At the PBE+U level, Sr2HfMnO6 (#123) (remark: not the ground state; doubtful) shows a DOS within ~0.2 eV of E_F of 0.262 states/eV per atom and a spin polarization near the Fermi level of 13.80 %.
At the DFT (PBEsol) level, HfZrCuP (#11) shows a DOS within ~0.2 eV of E_F of 0.655 states/eV per atom.
According to DFT (r2SCAN), BaTiO2Te (#107) (at the lattice parameters of PbTiO2Te) has a DOS within ~0.2 eV of E_F of 0.241 states/eV per atom.
According to DFT (LDA), 1T-PtSe2 (#164) has a DOS within ~0.2 eV of E_F of 0.258 states/eV per atom, an isotropically averaged Drude plasma energy of 3.106 eV, a bare in-plane plasma frequency ω_p,ab of 3.207 eV, a ħω_p,c of 2.895 eV, an orientation-averaged ρλ product of 26.14 10⁻¹⁶ Ω m² and a resistivity–mean free path product in the basal plane of 25.41 10⁻¹⁶ Ω m². In the lab, it shows a plasma energy of 1.09 eV (in the basal plane, 10 K, Drude-Lorentz fit to infrared conductivity) and a plasma energy of 1.09 eV (in the basal plane, at 10 K, from infrared reflectivity, on a single crystal).